Calculated properties

Calculations on Ag (space group Fm-3m) (-3% biaxial strain in the (001) plane, other dimensions held) with r2SCAN yield a density of states within about 0.2 eV of the Fermi energy of 0.245 states/eV per atom, an average Fermi velocity of 15.03 10⁵ m/s, an unscreened plasma energy averaged over polarisation directions of 9.584 eV, an unscreened plasma energy in the basal plane of 9.582 eV, an ω<sub>p</sub> ∥ c of 9.588 eV and a direction-averaged resistivity scaling figure of merit (ρ<sub>0λ</sub>) of 8.230 10⁻¹⁶ Ω m². In experiments on unstrained Ag (Fm-3m), the plasma energy is 9.01 eV, the plasma energy is 9.01 eV (Drude fit by eye to infrared optical constants) and the plasma energy is 9.2 eV (optical constants).